crystal; space group; system; method; remark; result; experiment
In2CdO4; I4/mmm; external pressure of 4 GPa; GGA-PBEsol; -; average DOS within approximately ±0.2 eV of the Fermi level 0.084 states/eV per atom; -
Co3PtNiSi5; P4mm; -; r²SCAN; -; magnetic moment 0.26 μB/atom; -
SiC; Imm2; -; GFN1-xTB (tight binding); -; B0 183 GPa; SiC (β (cubic), F-43m): bulk modulus 224 GPa
B2 CdAg; -; -; GGA-PBEsol; -; "average DOS within approximately ±0.2 eV of the Fermi level 0.250 states/eV per atom; GH 21.15 GPa; Young's modulus E in the Hill approximation 59.17 GPa; c11 101.2 GPa; c12 95.87 GPa; c44 58.29 GPa"; -
IrCu2; I4/mmm; -; GGA-PBEsol; -; "average DOS within approximately ±0.2 eV of the Fermi level 0.905 states/eV per atom; mean carrier speed at the Fermi energy 3.718 10⁵ m/s"; -
CrMoRu6; Pmm2; -; PET-OMat-S (machine-learned potential); -; minimum optical phonon frequency ω_min at the Γ point (imaginary modes negative) 111.6 cm^-1; -
potassium tetrafluorogallate; I-4m2; -; GGA-PBE; -; "unit-cell parameter a 7.505 Å; c 3.694 Å; density 2.950 g/cm^3; ⟨dNN⟩ 1.977 Å"; -
Au2PbPSb; Amm2; +1.2% uniaxial strain along [010]; GGA-PBEsol; -; "average DOS within approximately ±0.2 eV of the Fermi level 0.359 states/eV per atom; strain energy per atom 0.803 meV atom⁻¹; axial stress under uniaxial loading (tensile positive) 0.812 GPa"; -
Cd2Sc2InGaO8; C2/m; (010) biaxial strain, ε = -3%; GGA-PBE; -; electron effective mass 0.25 m₀; -
zinc aluminate spinel; -; under uniaxial strain of +0.75% in the [111] direction; rigid-ion Morse (force field); -; "strain energy per atom 0.530 meV atom⁻¹; axial stress under uniaxial loading (tensile positive) 2.430 GPa"; -
beta-cesium chloride; -; -; GGA-PBE; without LO-TO splitting; highest phonon wavenumber at q = 0 (without LO–TO splitting) 87 cm^-1; CsCl (Pm-3m): highest zone-centre phonon 101 cm⁻¹ (film, far-infrared transmission)
Pb2ZrHfO6; P4mm; -; HSE; -; calculated Eg 3.24 eV; -
ordered Ge0.875Sn0.125; P3m1; -; DFT-LDA; -; volume per atom 23.6 Å³ per atom; -
PtSn; Pm-3m; -; DFT-LDA; -; "average DOS within approximately ±0.2 eV of the Fermi level 0.486 states/eV per atom; mean carrier speed at the Fermi energy 7.546 10⁵ m/s; GH 13.69 GPa; Young's modulus E in the Hill approximation 39.92 GPa; c11 177.0 GPa; c12 152.0 GPa"; -
B5N2P3; Imm2; -; GFN1-xTB (tight binding); -; electron effective mass 0.72 m₀; -
TiTa; P-3m1; -; GGA-PBEsol; -; enthalpy of formation 0.16 eV atom⁻¹; -